| Crystal | Symmetry | Case | Functional | Remark | Result | experiment |
|---|---|---|---|---|---|---|
| InAlSe3 | R-3c, No. 167 | - | LDA | - | formation enthalpy -0.58 eV per atom | - |
| TiRuO3 | R3c, No. 161 | - | GGA-PBE | - | density ρ 6.286 g/cm^3; avg. NN distance r_NN 1.981 Å; lattice parameter a 4.875 Å; lattice parameter c 15.17 Å; mean distance d_avg of the 6 nearest atoms from the Ru site 2.074 Å | - |
| cubic diamond (carbon) | - | - | MS2 | - | atomic volume 5.6 Å^3/atom | volume 5.67 Å³/atom (283 K, diffraction) |
| hexagonal boron nitride | - | - | GFN1-xTB (tight binding) | - | G_Hill 79.67 GPa; polycrystalline Young's modulus (Hill) 197.6 GPa; elastic stiffness c11 843.5 GPa; elastic stiffness c12 240.0 GPa; elastic stiffness c13 1.30 GPa | Young's modulus 85.5 GPa (hexagonal, ceramic, 298 K, hot-pressed, parallel to pressing direction), C11 830 GPa (hexagonal, highly oriented pyrolytic), C12 150 GPa (hexagonal); BN (zincblende, F-43m): shear modulus 410 GPa (ceramic, resonance ultrasound spectroscopy with micromechanics correction) |
| CrNbO4 | Cmmm | spins alternating (010) planes | PBEsol+U | - | largest atomic spin magnetic moment 2.942 μB | - |
| CoPdNi2 | I-4m2 | on the lattice of PtPdNi2 | GGA-PBEsol | - | ħω_p,c 5.478 eV; ρ × λ (directional average) 6.623 10⁻¹⁶ Ω m²; in-plane ρλ product 6.215 10⁻¹⁶ Ω m²; c-axis resistivity–mean free path product 7.626 10⁻¹⁶ Ω m² | - |
| BaSnO2 | P4/nmm, No. 129 | - | vdW-DF-C09 | doubtful | orientationally averaged effective hole mass (harmonic average) 1.477 m_0 | - |
| GaAl5As6 | Pmm2, No. 25 | - | rSCAN | doubtful | electron band mass 0.33 m_0 | - |
| MnNiP2 | P-3m1, No. 164 | - | GGA-PBEsol | - | magnetic moment 0.40 μB per atom | - |
| potassium wolframate | Fd-3m, No. 227 | - | r²SCAN | - | computed E_g^dir 5.481 eV | - |
| Li2CoRhO4 | C2/m, No. 12 | -1.5% biaxial strain in the (100) plane | PET-OMat-S (machine-learned potential) | - | E_strain 4.281 meV per atom; average in-plane normal stress (+ tensile, − compressive) -5.201 GPa | - |
| PbMgSe2 | P3m1, No. 156 | - | rVV10 | - | atomic volume 32.8 Å^3/atom | - |
| CrNbN2 | R-3m | - | SevenNet-l3i5 (machine-learned potential) | - | lowest zone-centre optic mode frequency (negative when imaginary) -33.15 cm⁻¹ | - |
| Sn2Sb2Se5 | Cm, No. 8 | -2% uniaxial strain along [100] | GGA-PBE | - | atomic volume 29.0 Å^3/atom | - |
| TiW3Al2C2 | P-3m1, No. 164 | P-3m1 order with 17% unlike pairs | GGA-PBEsol | - | computed bandgap 0.00 eV | - |
| Pd2Se3S | P21, No. 4 | +0.5% uniaxial strain along [010] | rev-vdW-DF2 | - | lattice parameter a 5.783 Å; unit-cell parameter b 5.904 Å; lattice parameter c 7.319 Å; density ρ 6.403 g/cm^3; avg. NN distance r_NN 2.359 Å; min. S–1NN distance 2.281 Å | - |
| calcite-type AlBO3 | R-3c | - | r²SCAN | - | total (electronic + ionic) dielectric constant 8.2 | - |
| zinc-blende CdS | F-43m | - | MS2 | - | atomic volume 25.3 Å^3/atom | volume 24.81 Å³/atom (diffraction) |
| thorium monosilicide | P63/mmc, No. 194 | -1.5% uniaxial strain along [0001] | PET-OMat-S (machine-learned potential) | - | atomic volume 33.1 Å^3/atom | unstrained ThSi (Pnma): volume 24.08 Å³/atom (diffraction) |
| delafossite copper(I) chromite | - | - | GGA-PBE | not the ground state | largest atomic spin magnetic moment 2.844 μB | ordered moment 2.8 μB (for Cr, give or take 0.2, the largest moment of an elliptical helix, at 5 K, by neutron diffraction, on a single crystal) |
| Sr2N | R-3m | - | r2SCAN+D3(BJ) | - | density ρ 3.583 g/cm^3; avg. NN distance r_NN 2.595 Å; lattice parameter a 3.821 Å; lattice parameter c 20.80 Å; mean distance d_avg of the 3 nearest atoms from the Sr site 2.595 Å | density 3.547 g/cm³ (X-ray), a = 3.85 Å |
| TiVGeSi3 | C2 | -0.8% uniaxial strain along [001] | GGA-PBE | - | computed bandgap 0.00 eV | - |
| tetragonal calcium titanium trioxide | I4/mcm, No. 140 | -1% uniaxial strain along [110] | PET-OMAD-S (machine-learned potential) | - | atomic volume 11.0 Å^3/atom | unstrained CaTiO3 (I4/mcm): volume 11.76 Å³/atom (298 K, diffraction) |
| HfIr3Rh3As4 | Amm2 | +2% biaxial strain in the (100) plane, other dimensions held | GGA-PBE | - | DOS within ~0.4 eV of E_F 0.534 states/eV per atom; E_strain 14.11 meV per atom; average in-plane normal stress (+ tensile, − compressive) 6.819 GPa | - |